crystal & symmetry & theory & result & observed \\
\hline
VO2(B) & C2/m & r²SCAN+U & modulus of rigidity (G) 62.8 GPa; Young modulus 169 GPa; Poisson's coefficient ν 0.34; ρ 4.03 g/cc; B 175 GPa; A^U 0.47 & density = 4.05 g/cm³ (VO2(B)); VO2 (C2/m): bulk modulus = 129.1 GPa (nanostructure, X-ray diffraction in a diamond anvil cell) \\
Bi2 Pt1 Rh1 & Pm & DFT (r2SCAN) & reflectance at 450 nm 62 %; reflectance at 550 nm 63 %; reflectance at 633 nm 65 %; reflectance at 650 nm 65 % & - \\